First-principles data

[PBEsol] Ag₃Pd₂Mg [P6/mmm]: mean density of states in a window of roughly ±0.2 eV centred on EF = 0.294 states/eV per atom, GH = 42.32 GPa, E_Hill = 112.7 GPa, elastic constant C11 = 162.2 GPa, elastic constant C12 = 90.31 GPa, elastic constant C13 = 69.80 GPa
[HSE06] MoW₄Nb [C2/m], under an applied pressure of 2 GPa: mean density of states in a window of roughly ±0.2 eV centred on EF = 0.299 states/eV per atom
[PBEsol] AlPt₆Ge [I4̄2m]: mean density of states in a window of roughly ±0.2 eV centred on EF = 0.508 states/eV per atom, GH = 53.37 GPa, E_Hill = 149.2 GPa, elastic constant C11 = 352.4 GPa, elastic constant C12 = 163.8 GPa, elastic constant C13 = 208.2 GPa
[HSE06] ZrTi₃C₄ [P6̄m2], lattice parameters set to Hf₃ZrC₄ values: mean density of states in a window of roughly ±0.2 eV centred on EF = 0.206 states/eV per atom
[r2SCAN+D3(BJ)+SOC] Mo₇Ti [P4/mmm]: mean density of states in a window of roughly ±0.2 eV centred on EF = 0.474 states/eV per atom
[r2SCAN+SOC] Hf₂ScN [Cmmm]: mean density of states in a window of roughly ±0.2 eV centred on EF = 0.685 states/eV per atom, avg. Fermi velocity vF = 3.570 10⁵ m/s
[HSE06] CrTaC [P3m1]: mean density of states in a window of roughly ±0.2 eV centred on EF = 0.292 states/eV per atom, avg. Fermi velocity vF = 5.485 10⁵ m/s, GH = 152.8 GPa, E_Hill = 386.0 GPa, elastic constant C11 = 539.3 GPa, elastic constant C12 = 136.6 GPa
[HSE06] PdPtAgTa [I4̄m2]: mean density of states in a window of roughly ±0.2 eV centred on EF = 0.732 states/eV per atom, avg. Fermi velocity vF = 2.967 10⁵ m/s
[LDA (VWN)] Sn2ZrS3Te3 [P3m1]: mean density of states in a window of roughly ±0.2 eV centred on EF = 0.288 states/eV per atom
[vdW-DF-cx] In₂Zn₂NiPdZr₂ [P4̄m2]: mean density of states in a window of roughly ±0.2 eV centred on EF = 0.381 states/eV per atom
[r2SCAN+SOC] Ag₃Zr₂ [P4/nmm]: mean density of states in a window of roughly ±0.2 eV centred on EF = 0.599 states/eV per atom
[LDA] ZrHf₂N [Immm]: mean density of states in a window of roughly ±0.2 eV centred on EF = 0.719 states/eV per atom, avg. Fermi velocity vF = 3.115 10⁵ m/s
[r2SCAN] diplatinum silicide (Pt₂Si) [I4/mmm]: mean density of states in a window of roughly ±0.2 eV centred on EF = 0.237 states/eV per atom, avg. Fermi velocity vF = 11.16 10⁵ m/s, intraband plasma frequency ωp (isotropic average) = 7.363 eV, basal-plane Drude plasma energy ħω_p = 6.166 eV, intraband plasma frequency ωp (E ∥ c) = 9.306 eV, orientationally averaged ρλ figure of merit = 11.01 10⁻¹⁶ Ω m²
[vdW-DF-C09] CuAgLaCa [F4̄3m]: mean density of states in a window of roughly ±0.2 eV centred on EF = 0.698 states/eV per atom, avg. Fermi velocity vF = 4.299 10⁵ m/s
[vdW-DF2] AlAu [P6₃/mmc], lattice parameters set to AuSn values: mean density of states in a window of roughly ±0.2 eV centred on EF = 0.587 states/eV per atom, avg. Fermi velocity vF = 7.244 10⁵ m/s
[LDA] hafnium diantimonide (HfSb₂) [P4/nmm]: mean density of states in a window of roughly ±0.2 eV centred on EF = 0.382 states/eV per atom
[PBEsol] Pb2Si [Imma]: mean density of states in a window of roughly ±0.2 eV centred on EF = 0.501 states/eV per atom
[vdW-DF-C09] Zr3Zn [I4/mmm]: mean density of states in a window of roughly ±0.2 eV centred on EF = 0.685 states/eV per atom, avg. Fermi velocity vF = 3.390 10⁵ m/s
[r2SCAN] CaFeO3 [Pm-3m], on the lattice of BaFeO3: mean density of states in a window of roughly ±0.2 eV centred on EF = 0.128 states/eV per atom, maximum atom-resolved spin moment = 3.461 Bohr magnetons; vs experimental value: CaFeO3 (Pnma): ordered moment = 3.5 μB (for Fe, the larger of two Fe moments, in a spiral model, at 15 K, by neutron diffraction, on a powder)
[PBEsol] RhTi₂C [P6₃/mmc]: mean density of states in a window of roughly ±0.2 eV centred on EF = 0.522 states/eV per atom, GH = 84.06 GPa, E_Hill = 222.8 GPa, elastic constant C11 = 360.4 GPa, elastic constant C12 = 119.0 GPa, elastic constant C13 = 144.1 GPa
[optB86b-vdW] InBaGe [C2/m]: mean density of states in a window of roughly ±0.2 eV centred on EF = 0.177 states/eV per atom
[PBEsol] Bi₂SnIn₂ [C2/m] (remark: doubtful): mean density of states in a window of roughly ±0.2 eV centred on EF = 0.363 states/eV per atom
[r2SCAN] Ti₂HfC₂N [P3m1]: mean density of states in a window of roughly ±0.2 eV centred on EF = 0.205 states/eV per atom, intraband plasma frequency ωp (isotropic average) = 4.972 eV, basal-plane Drude plasma energy ħω_p = 5.454 eV, intraband plasma frequency ωp (E ∥ c) = 3.828 eV, orientationally averaged ρλ figure of merit = 14.36 10⁻¹⁶ Ω m², in-plane ρλ product = 11.98 10⁻¹⁶ Ω m²
[r2SCAN+D4] Zn₃Ba₂ [Immm], lattice parameters set to Ca₂Zn₃ values: mean density of states in a window of roughly ±0.2 eV centred on EF = 0.480 states/eV per atom